When a Si₂Ge≡Ge• centre near the SiO₂/relaxed Si₀.₇₅Ge₀.₂₅(001) interface (1.4 Å into the Si0.75Ge0.25 from interface 1, total charge 0, reaction: Ge• + H2 → Ge-H + H) is calculated with LC-ωPBE (remark: one path at one site in one model; the released atom ends up bonded, not free; an end point may not be fully relaxed; the reactants have a lower arrangement; the same calculation in HSE06 missed its lab check), the activation energy of the forward reaction is 1.24 eV and the energy change of the reaction (products minus reactants) is 0.35 eV. When a nitrogen interstitial (Nᵢ) in sphalerite ZnSe is calculated with DFT (r2SCAN) (remark: the spin is unsure; a lower state may be missing), the N_unpaired (q = +1) is 2, the N_unpaired (q = 0) is 1, the N_unpaired (q = -1) is 0.0, the on-site magnetic moment of N in the +1 charge state, integrated over the PAW sphere is 0.65 μB and the on-site magnetic moment of N in the 0 charge state, integrated over the PAW sphere is 0.51 μB. We ran ωB97X-D3(BJ) on the ligand redistribution SiCl₄(g) + AlH₃(g) → SiHCl₃(g) + AlH₂Cl(g) and found that its entropy of the singlet transition state for step 1 of 2 relative to the separated reactants at 298 K and 1 bar is -138.3 J/(mol K) and its zero-point energy contribution to the transition-state enthalpy relative to the separated reactants (singlet pathway, step 1 of 2) is 9.1 kJ/mol. When a (011)-oriented surface of IrSi (Pnma, no. 62) (outer planes as cut: Si2/Ir2/Ir2/Si2 at depths of 0.0/0.8/1.1/1.8 Å, axes: 5.6 × 3.3 × 6.3 Å) is calculated with rev-vdW-DF2 (remark: not checked against measurements), the work function is 4.97 eV. Experimentally, IrSi (Pnma) has a work function of 5.08 eV (photoemission in UHV). When one H2O molecule in FSG (SiOF) with 7 at.% F (modeled as Si₃₆F₈O₆₈) (at the bottleneck of one cell, in a ring of 8 Si and 8 O atoms, centered 1.72 Å from the nearest atom of the unperturbed glass, shortest contact H–F 1.91 Å) is calculated with transition-state theory on r2SCAN+rVV10 (remark: not checked against measurements; the glass is a bond-switching model; may hold only below about 10^4 Pa; uncertain by an order of magnitude or more; a real film may be far more permeable), the log10 permeability coefficient (mol m⁻¹ s⁻¹ Pa⁻¹) for that cell at 25 °C, dilute gas is -18.7. We ran DFT (r2SCAN) on the halfway point of 1/6[112̄] slip on the (111) plane in random fcc Cu₀.₉₁₇Si₀.₀₈₃ (no solute redistribution) (remark: rough) and found that its rigid-body expansion along the fault-plane normal is 0.05 Å. When splitting of molecularly adsorbed Si₂ into 2 Si adatoms on Al/Co-terminated CoAl(110) is calculated with rev-vdW-DF2 (remark: not checked against measurements), the reaction energy for separately adsorbed reactants and products is -0.16 eV. We ran HSE06-D3(BJ)//r2SCAN+rVV10 on the reaction Cl(g) + H* → HCl(g) (abstraction by a radical) at a surface Si atom at a step's edge on H-passivated 4H-SiC(0001̄) surface with bilayer steps (2.62 nm² surface cell) (remark: not checked against measurements; a carrier lies partly on the slab's underside; the surface has already gained unpaired spins) and found that its binding energy before reaction (negative if bound) is -1.19 eV. We ran transition-state theory on r2SCAN+rVV10 on MoCl5 adsorbed on a full inhibitor layer of pyrrole (bound by pyrrole + OH* → C4H4N* + H2O; 2.7 per nm²), less one molecule per cell, on amorphous Al₂O₃ with 7.2×10¹⁴ OH/cm² (1.11 nm² supercell) (remark: not checked against measurements; one patch of a glass that a learned potential made; the slab has a lower form; with estimated vibrations) and found that its Arrhenius activation energy E_a,des for desorption of the intact molecule, T = 400 °C is 1.78 eV, its log10(ν_des / s⁻¹) for desorption of the intact molecule at 400 °C is 17.7, its common logarithm of k_des in s⁻¹ for the molecularly adsorbed species leaving intact at 250 °C is 0.5, its common logarithm of k_des in s⁻¹ for the molecularly adsorbed species leaving intact at 400 °C is 4.3 and its common logarithm of k_des in s⁻¹ for the molecularly adsorbed species leaving intact at 550 °C is 6.8. We ran PBEsol ΔSCF on r2SCAN+rVV10 geometries on a surface Zr atom (bonded to 8 O; 1.9 Å below the adsorbate-free surface's top heavy atom) beside reacted B2H6 (rearranged) on hydroxylated monoclinic ZrO₂(1̄11) surface (4.5 bridging OH/nm²) (areal coverage of 0.75 per square nanometer) (remark: its lab check passed, but had no case like this; other products may be lower; less sure for a transition metal in a compound) and found that its zirconium 3d5/2 core-electron binding energy shift (ΔCEBE) from the same level in the substrate is 0.21 eV. We ran transition-state theory on r2SCAN+rVV10 on MoO2Cl2 adsorbed on a full inhibitor layer of bis(dimethylamino)dimethylsilane (bound by SiMe2(NMe2)2 → SiC4H12N* + C2H6N*; 1.3 per nm²) on clean (110) facet of W (1.48 nm² supercell) (remark: not checked against measurements; with estimated vibrations) and found that its Arrhenius activation energy E_a,des for desorption of the intact molecule, T = 400 °C is 3.43 eV, its log10(ν_des / s⁻¹) for desorption of the intact molecule at 400 °C is 18.0, its common logarithm of k_des in s⁻¹ for the molecularly adsorbed species leaving intact at 250 °C is -15.1, its common logarithm of k_des in s⁻¹ for the molecularly adsorbed species leaving intact at 400 °C is -7.7 and its common logarithm of k_des in s⁻¹ for the molecularly adsorbed species leaving intact at 550 °C is -3.0. We ran r2SCAN+rVV10 on the reaction GeH2(g) + H* → GeH3* (insertion in a surface bond) at a surface Ge atom on H-covered Ge(110) (1.36 nm² cell) and found that its ZPE(TS) − ZPE(adsorbed state) is -0.02 eV, its zero-point energy correction to the transition-state energy relative to the separated reactants is 0.06 eV, its zero-point vibrational energy (ZPVE) correction to the adsorption energy of the reactant before it reacts is 0.08 eV and its zero-point energy correction to the reaction energy from the separated reactants to the product is 0.14 eV. When an O atom (bonded to 1 Ga and 3 Zn; 3.12 Å from the defect) at an O vacancy (charge +2; the missing O was bonded to 2 Ga and 2 Zn; nearest metals Zn at 1.6 Å, Zn at 2.1 Å, Ga at 2.4 Å, Ga at 2.9 Å and Zn at 3.1 Å) in a-GaZnO (Ga:Zn = 1:2) is calculated with DFT (r2SCAN) (remark: not checked against measurements; a learned potential made the glass; includes a lasting rearrangement of the glass; without the cell's charged background, about 0.2 eV higher per unit of positive charge; with the core hole its sign may differ), the initial-state O 1s binding energy relative to the average for oxygen in the defect-free film is 0.40 eV and the initial-state O 1s core-level binding energy shift relative to the same atom in the defect-free structure is -0.08 eV. When *CH₃N(C)CH₂CNCH₃ + *O → *CH₃N(C)CH₂CNCH₂ + *OH on Ni(111) is calculated with rev-vdW-DF2, the r(C···H) of the scissile bond in the transition structure is 1.60 Å, the d(H–O) at the transition state for the incipient bond is 1.11 Å, the magnitude of the imaginary frequency at the transition state in the rigid-slab approximation is 797 1/cm, the net charge on the adsorbate at the saddle point (Bader partitioning) is -1.36 e and the ZPVE correction to the forward barrier height is -0.16 eV. We ran r2SCAN + Boltzmann transport with a constant mean free path on PtCu3 (Pm-3m) (r2SCAN structure) (remark: not checked against measurements) and found that its three-axis average of the transverse orbital MR at a field-mean free path product of 100 T nm is 0.83 %, its three-axis average of the transverse orbital MR at a field-mean free path product of 1000 T nm is 17 %, its longitudinal orbital magnetoresistance Δρ/ρ at Bℓ = 100 T nm, averaged over three axes is 0.12 % and its longitudinal orbital magnetoresistance Δρ/ρ at Bℓ = 1000 T nm, averaged over three axes is 2.1 %. When the gas-phase dissociative ionization e⁻ + HfF(NMe2) → Hf(NMe2) + F⁺ + 2 e⁻ is calculated with CCSD(T)//ωB97X-D3(BJ) (remark: not checked against measurements), the thermodynamic threshold energy at 0 K is 24.23 eV.